Computed values

When high quartz (silica) (-2% biaxial strain in the (0001) plane) is calculated with non-SCC DFTB (tight binding), the volume is 13 Å³ per atom. When unstrained SiO2 (P6222) is measured, the volume is 13.23 Å³/atom (diffraction).
We ran PET-OMat-S (machine-learned potential) on C14 Laves phase Fe₂Ti in P6₃/mmc and found that its volume is 13 Å³ per atom. Experimentally, it has a volume of 12.89 Å³/atom (diffraction).
We ran GFN1-xTB (tight binding) on rhombohedral GaIn₃BN₅ in R3m and found that its volume is 14 Å³ per atom.
When CaZrCo5Ni5 in Cmm2 is calculated with MACE-MPA-0 (machine-learned potential), the volume is 13 Å³ per atom.